DFT results

formula, symmetry, case, method, remark, result, expt.
CaPbZrTiO6, Pm, -, SCAN, doubtful, direction-averaged hole mass mh (harmonic mean) 2.391 mₑ, -
WS2, -, two-dimensional (2D) nanosheet, DFT-PBE, -, average nearest-neighbor distance 2.428 angstrom; z_max − z_min of the atomic positions 3.488 angstrom; cell parameter a 3.202 angstrom; cell length b 5.727 angstrom; W-site bond length averaged over the 8 nearest neighbours 2.535 angstrom, -
GaAl3O6, R3, "+2% uniaxial strain along [11-20], other dimensions held", PET-OMAD-S (machine-learned potential), -, "elastic strain energy 4.665 meV atom⁻¹; σ (uniaxial, tension positive) 8.318 GPa", -
TaPt3S2Se6, Pm, +2% biaxial strain in the (010) plane, PBE+D3(BJ), -, calculated electronic band gap 0.00 eV, -
Mo2SSe2Te, P3m1, +1% biaxial strain in the (0001) plane, MACE-MPA-0+D3(BJ) (machine-learned potential), -, V/N 21.0 Å3/atom, -
Sc2In2GaN5, Imm2, -, SevenNet-0 (machine-learned potential), -, lowest zone-center optical phonon frequency (negative if imaginary) -118.0 cm-1, -
PbSi9, R3m, -, DFT-PBE, -, V/N 22.1 Å3/atom, -
Li4GeCO6, C2, at 12 GPa, DFT-r2SCAN, -, direction-averaged hole mass mh (harmonic mean) 1.643 mₑ, -
GeSc4Te7, P-3m1, -, DFT-PBEsol, doubtful: it includes the strain energy of another functional's geometry, formation enthalpy -0.98 eV/atom, -
Mg2ZnO3, P-3m1, -, SCAN, -, direction-averaged hole mass mh (harmonic mean) 1.110 mₑ, -
TaWS4, -, "sheet, +4.5% biaxial strain in its plane", DFT-PBE, -, lowest zone-center optical phonon frequency (negative if imaginary) 107.3 cm-1, -
AgZr2, I4/mmm, -, DFT (LDA), -, V/N 20.0 Å3/atom, volume 21.08 Å³/atom (diffraction)
rock-salt TiN, -, +3% uniaxial strain along [001], PET-OMat-S (machine-learned potential), -, V/N 9.8 Å3/atom, unstrained TiN (Fm-3m): volume 9.51 Å³/atom (diffraction)
ZrTiSi2, Pmn21, +1.6% biaxial strain in the (010) plane, DFT-PBE, -, cell parameter a 3.787 angstrom; cell length b 6.685 angstrom; unit-cell parameter c 5.267 angstrom; ρ_calc 4.864 g/cm3; average nearest-neighbor distance 2.571 angstrom; shortest Zr nearest-neighbour distance 2.738 angstrom, -
Mn3SnC, Pm-3m, -, LAK, -, calculated electronic band gap 0.00 eV, "band gap 0 eV (a metal, no gap)"
SnSi3Ge4, Pmm2, -3% biaxial strain in the (001) plane, DFT-PBEsol, -, V/N 22.0 Å3/atom, -
SrPbHf2O6, P4/mmm, -, DFT-PBEsol, -, formation enthalpy -3.05 eV/atom, -
SnO2, P3121, -, PW91, -, V/N 18.3 Å3/atom, SnO2 (P42/mnm): volume 11.92 Å³/atom (diffraction)
WMoS4, P-6m2, +1.5% uniaxial strain along [0001], GFN1-xTB (tight binding), doubtful: it relaxed to a cell whose proportions differ from the given one's by over 8%, lowest zone-center optical phonon frequency (negative if imaginary) 19.82 cm-1, -
Ga2AlNP2, Imm2, -, DFT-PBEsol, -, electron effective mass m* 0.11 mₑ, -
KFeCl3, Pnma, -0.75% biaxial strain in the (010) plane, DFT-PBEsol, -, cell parameter a 8.519 angstrom; cell length b 3.681 angstrom; unit-cell parameter c 14.08 angstrom; ρ_calc 3.029 g/cm3; average nearest-neighbor distance 2.543 angstrom; shortest K nearest-neighbour distance 3.105 angstrom, "KFeCl3 (Pnma): a = 8.715, b = 3.845, c = 14.15 Å (diffraction, on the paper's own axes)"
TiAg3, Pm-3m, -, MACE-MPA-0 (machine-learned potential), -, V/N 17.9 Å3/atom, -
HgCdSe2, P3m1, on the lattice of HgMgSe2, DFT-PBEsol, -, calculated electronic band gap 0.00 eV, -
RbFeF4, P4/mmm, -, DFT-r2SCAN, -, V/N 16.1 Å3/atom, RbFeF4 (Pbcm): volume 15.10 Å³/atom (diffraction)
InGaSeTe, C2, -, MACE-MPA-0 (machine-learned potential), -, formation enthalpy -0.37 eV/atom, -
NaSc2LiO4, C2/m, -, DFT-PBE, -, formation enthalpy -2.90 eV/atom, -
RbOs2S6, Fd-3m, -, PET-OMat-S (machine-learned potential), -, longitudinal sound velocity vl (polycrystalline) 4.449 km s⁻¹; polycrystalline shear wave velocity 2.459 km s⁻¹; Debye temperature from elastic wave velocities 279.2 K, -
BaSr2Ti3O9, P-3m1, +2.25% biaxial strain in the (0001) plane, DFT-r2SCAN, doubtful: the result may have an error that comes from the set-up or the analysis, direction-averaged hole mass mh (harmonic mean) 1.257 mₑ, -
Ta2Si2CGe3, Cmm2, at 12 GPa, DFT-r2SCAN, -, electronic density of states near the Fermi level (within about 0.4 eV) 0.365 states/eV per atom, -
GeSi2O6, C222, +1% uniaxial strain along [100], DFT-PBE, -, calculated electronic band gap 4.75 eV, -
rock-salt SnP, -, -, DFT-PBEsol, -, V/N 20.9 Å3/atom, -
Co2PdPtCu4, P4mm, on the lattice of Co2NiPtCu4, LDA (VWN), -, electronic density of states near the Fermi level (within about 0.2 eV) 0.748 states/eV per atom; DOS spin polarization near EF -50.40 %; largest local spin magnetic moment μ_spin 1.708 Bohr magnetons, -